Computed values

According to r2SCAN, GdMgAu5 (I-4m2) has an enthalpy of formation of -0.61 eV atom⁻¹.
At the r2SCAN level, CuGaSe2 (Pna2_1) shows a mean atomic volume of 21.8 Å³ per atom. Measurements on CuGaSe2 (I-42d) find a volume of 21.76 Å³/atom (293 K, diffraction).
According to HSE06, AgAuI2 (I-42d) has a computed direct band gap of 1.52 eV.
According to r2SCAN+D4, LaAc3Te6 (R-3c) has a computed bandgap of 1.38 eV.
According to HSE06, cubic K2PtBr6 (Fm-3m) has a computed direct band gap of 2.12 eV.
At the r2SCAN level, AgCdO2 (C2/m) shows an enthalpy of formation of -0.70 eV atom⁻¹.
At the HSE06 level, BaReO3N (Pnma) shows a mean atomic volume of 17.5 Å³ per atom.
According to HSE06, RbCaHfF7 (Cmcm) has a computed direct band gap of 8.98 eV.
According to HSE06, Hg3AuO2Br (Cc) has a computed bandgap of 1.88 eV.
According to PBE, KPF6 (Fm-3m) has an enthalpy of formation of -2.77 eV atom⁻¹. When KPF6 (phase not stated) is measured, the formation enthalpy is -2350.6 kJ/mol.
At the PBE level, VN (R-3m) shows a net magnetization of 0.00 μB per atom.
According to r2SCAN, Sr2HfTiO6 (P4cc) has a mean atomic volume of 12.9 Å³ per atom.
At the PBE level, KVO3 (Pbcm) shows a crystallographic density D_x of 2.73 g/cm³, an energy relative to competing phases of 8 meV atom⁻¹ and a cohesive energy of 5.49 eV atom⁻¹. In the lab, it shows a density of 2.848 g/cm³ (orthorhombic, calculated from measured cell, X-ray density).
According to r2SCAN, CoCrO(AsO4) (C2/c) has an enthalpy of formation of -1.64 eV atom⁻¹.
At the r2SCAN level, Ni2BeP (Fm-3m) shows a crystallographic density D_x of 6.78 g/cm³, an energy relative to competing phases of 149 meV atom⁻¹, a cohesive energy of 4.45 eV atom⁻¹ and an electronic DOS g(E_F) of 0.38 per eV per atom.
At the r2SCAN0 level, CaSiF6 (R-3) shows a net magnetization of 0.00 μB per atom.